| compound | symmetry | theory | result | expt. |
|---|---|---|---|---|
| SrCuGa2 | R-3m, no. 166 | r²SCAN | shear modulus μ 32.8 GPa; E 82.7 GPa; Poisson's ratio (μ) 0.26; ρ 5.52 g/cm³; bulk modulus (K) 56.4 GPa; elastic anisotropy index Aᵁ 1.5 | - |
| CuIn2Ga8 | P4/mmm, no. 123 | r²SCAN | ΔE_f 0.1 eV atom⁻¹ | - |
| Y3InO | I4/mmm, no. 139 | r²SCAN | mean Bader effective charge Q_B of Y 1.29 e; mean Bader effective charge Q_B of In -2.24 e; mean Bader effective charge Q_B of O -1.55 e | - |
| MnSbSe2Br | Pnma | r2SCAN+rVV10 | volume per atom 25 Å^3/atom | volume 25.57 Å³/atom (diffraction) |